Simulation summary

Ni6PtIrSi8 (Pm, monoclinic), under biaxial strain of +2.4% in the (001) plane by PET-OMat-S (machine-learned potential) => average volume per atom 13.2 Å³/atom
Co3Ta (P63/mmc, hexagonal), under an applied pressure of 5 GPa by DFT (PBEsol) => average volume per atom 11.3 Å³/atom; vs measured: Co3Ta (Pm-3m) at ambient pressure: volume = 12.36 Å³/atom (diffraction)